First-principles data

Within PBE+D3(BJ), MoReS2Te2 in P3m1 (+1.6% uniaxial strain along [0001]) is found to have an average lateral strain of -0.182 %.
Ba2ZrSnO6 in P4/mmm was studied in DFT-PBE, where its V/N equals 14.9 Å^3/atom.
Within DFT-PBEsol, monoclinic HfSi3O8 in P2/m is found to have a m_h* (harmonic average over directions) of 1.613 m0.
Within PET-MAD-S 1.6 (machine-learned potential), orthorhombic WHfO5 in Pmn2_1 (+0.5% equibiaxial strain in (010)) is found to have an energy relative to the unstrained structure of 0.785 meV/atom and a mean biaxial stress (tension positive) of 1.699 GPa.
Within DFT (r2SCAN), tetragonal ZrSi2C3 in I-4m2 is found to have a ΔH_f of -0.13 eV atom⁻¹.
Within PET-OMAD-S (machine-learned potential), tetragonal GaIn2SbAs4 in I-4 is found to have a V/N of 28.2 Å^3/atom.
Within DFT (r2SCAN), hexagonal HfIn2CdO6 in P-6m2 is found to have a calculated density of 7.416 g/cm³, an average nearest-neighbor distance ⟨d_NN⟩ of 2.072 Å, an a of 3.536 Å, a length of lattice vector c of 12.75 Å and a mean distance between the hafnium site and the 5 closest atoms of 2.028 Å.
Within PBE+D3(BJ), hexagonal boron phosphide (BP) in P-6m2 is found to have a V/N of 10.0 Å^3/atom. Experiment gives BP (F-43m) a volume of 11.68 Å³/atom (diffraction).
monoclinic ordered GeS0.25Se0.75 in Pm (-1.6% equibiaxial strain in (001)) was studied in rev-vdW-DF2, where its first-shell Ge bond distance (max.) equals 2.609 Å and its lattice strain Δd/d_0 of the (001) planes equals 0.540 %.
Within DFT (r2SCAN), W3Ge2Si4 in Fmm2 (-1.6% biaxial strain in the (010) plane) is found to have a V/N of 13.6 Å^3/atom.
cubic CoMoSi in F-43m was studied in DFT-PBEsol, where its ΔH_f equals -0.25 eV atom⁻¹.
Within rev-vdW-DF2, TiTa in R-3m is found to have a V/N of 17.8 Å^3/atom.
tetragonal PbZrCa2O6 in P4/mmm was studied in DFT (LDA), where its Debye temperature from elastic constants equals 488.9 K.
hexagonal H4AsF in P6_3mc was studied in DFT-PBEsol (remark: doubtful), where its m_h* (harmonic average over directions) equals 4.113 m0.
tetragonal magnesium titanate (MgTiO3) in P4mm (at 5 GPa) was studied in PBE+U, where its V/N equals 12.1 Å^3/atom. In the lab, MgTiO3 (R-3) at ambient pressure shows a volume of 10.25 Å³/atom (diffraction).
monoclinic MoHfN2O2 in C2/m was studied in DFT (r2SCAN), where its ΔH_f equals -1.82 eV atom⁻¹.